Simulation summary

DFT-LDA gives Mo substituting for Ti in HfZrTiN3 in P3m1 (under +3% of biaxial strain in the (0001) plane, 1 in 4) an electronic DOS in a window of about ±0.4 eV centered on the Fermi energy of 0.359 states/eV per atom.
HSE06@PBE predicts that a (110) thin film of TlI (about 15 Å thick, with K for the outermost Tl) has a CBM depth below vacuum of 2.94 eV.
GGA-PBE predicts that a (100)-oriented WGeSi surface in Cmmm (9.3 Å film) has a work function of 4.40 eV.
PET-OMat-S (machine-learned potential) gives FeNi4 in Immm a bulk modulus B of 181 GPa.
MACE-MPA-0 (machine-learned potential) gives the (11-20) surface of wurtzite InSb in P63mc (4.5 Å film) a surface formation energy of 0.32 J/m².
GGA-PBEsol predicts that a (001)-oriented rutile VO2 surface in P42/mnm (7.0 Å film) has an average distance from each atom to its closest neighbor of 1.825 Å, a slab thickness between the outermost nuclei of 5.617 Å and a shortest interatomic distance d_min of 1.760 Å.
GGA-PBE predicts that a (001)-oriented TiRuSi surface in Pnma (7.2 Å film) has an average distance from each atom to its closest neighbor of 2.435 Å, a slab thickness between the outermost nuclei of 5.721 Å and a shortest interatomic distance d_min of 2.343 Å.
GGA-PBEsol predicts that Ge3Si7 in Imm2 has a calculated largest energy gap near the Fermi level of 0.485 eV and a calculated E_gap (HOMO-LUMO) of 0.485 eV. As measured, Si0.7Ge0.3 (alloy, amorphous) has an optical gap of 1.5 eV (film, hydrogenated (a-SiGe:H), Tauc plot).
r²SCAN gives a (101)-oriented Zr2Ga surface in I4/mcm (10.5 Å film) an electronic DOS in a window of about ±0.2 eV centered on the Fermi energy of 0.936 states/eV per atom.
GGA-PBEsol gives the (100) surface of PdSe2 in Pa-3 (12.4 Å film) a surface formation energy of 0.35 J/m².
r²SCAN gives a (010)-oriented NiCu5 surface in C2/m (7.5 Å film) an electronic DOS in a window of about ±0.2 eV centered on the Fermi energy of 0.440 states/eV per atom.
RPBE gives a (11-20)-oriented layered LiCoO2 surface in R-3m (7.0 Å film) a work function of 4.02 eV. As measured, LiCoO2 (R-3m) has a work function of 4.36 eV (p-type).
DFT-LDA predicts that Cs2Hg2Sb2Se3S3 in Cm has a density of 5.979 g/cm³, an average distance from each atom to its closest neighbor of 2.718 Å, an a of 15.20 Å, a b of 4.137 Å, a lattice parameter c of 10.98 Å and an angle β between the conventional lattice vectors a and c of 90.87 °.
HSE predicts that a (001)-oriented LiAlO2 surface in P41212 (4.7 Å film) has a calculated electronic band gap of 5.02 eV.
GGA-PBE predicts that ZrPtSi in Pnma has an average volume per atom of 16.6 Å^3/atom. In experiments on it, the volume is 16.17 Å³/atom (295 K, diffraction).
GGA-PBEsol gives a sheet of Al5GaTe2Se4 (remark: doubtful) a valence band maximum below the vacuum level of 5.69 eV.
GGA-PBE gives a (0001)-oriented WCoAl surface in P3112 (10.7 Å film) a work function of 4.52 eV.
MACE-MPA-0 (machine-learned potential) predicts that Hf substituting for Zr in ZrSe in P63/mmc (1 in 18) has a substitution energy E_sub of 0.42 eV.
GGA-PBEsol predicts that a neutral As vacancy (site 5 of 6) in YSc3AlInAs6 in Pmm2 (24-atom cell) has an electronic DOS in a window of about ±0.4 eV centered on the Fermi energy of 0.326 states/eV per atom.
HSE predicts that NiO in P42/mmc has a calculated lowest direct bandgap of 2.300 eV. Measurements on NiO (R-3m) find a band gap of 4.0 eV (powder, O K-edge x-ray emission and absorption).
DFT-LDA predicts that the (100) surface of YAl4N5 in C2/m (13.0 Å film) (remark: doubtful: it includes the strain energy of another functional's geometry) has a surface formation energy of 2.81 J/m².
PET-OMat-S+D3(BJ) (machine-learned potential) gives ScAlN2 in Pmmn an average volume per atom of 9.8 Å^3/atom.
GGA-PBE predicts that a (010)-oriented VGeO4 surface in Cmmm (12.9 Å film) has an electronic DOS in a window of about ±0.2 eV centered on the Fermi energy of 0.342 states/eV per atom, a spin polarization near the Fermi level of 96.14 % and a highest spin moment of any atom of 1.105 μB.
PET-OMAD-S (machine-learned potential) gives AuGa in Pnma an average volume per atom of 17.3 Å^3/atom. Measurements on AuGa (Pnma) find a volume of 17.14 Å³/atom (diffraction).
DFT-LDA predicts that a (100)-oriented PtPdGeSi surface in Pmn21 (3.6 Å film) has a work function of 4.94 eV.
GGA-PBEsol gives a neutral Mo vacancy in WMoGe2Si2 in C2/m (36-atom cell) an electronic DOS in a window of about ±0.4 eV centered on the Fermi energy of 0.184 states/eV per atom.
PET-MAD-S 1.6 (machine-learned potential) predicts that In2Al5AsSb3P3 in Cm has a bulk modulus B of 60 GPa.
HSE06@PBE gives a (001)-oriented SnS2 surface in Fd-3m (7.8 Å film) a calculated electronic band gap of 1.93 eV. Experimentally, SnS2 (P-3m1) has a band gap of 2.1 eV (n-type).
PBE0 predicts that YScIn2N4 in P2/m has a calculated electronic band gap of 3.80 eV.
HSE06@PBE gives the (010) surface of CsRbSiBrI5 in Imm2 (11.9 Å film) a CBM depth below vacuum of 5.00 eV.
rSCAN gives HfTiSi2 in Pmc21 an electronic DOS in a window of about ±0.4 eV centered on the Fermi energy of 0.318 states/eV per atom.
RPBE+D3 predicts that BaSrAg4As4 in I41/amd has an electronic DOS in a window of about ±0.4 eV centered on the Fermi energy of 0.351 states/eV per atom.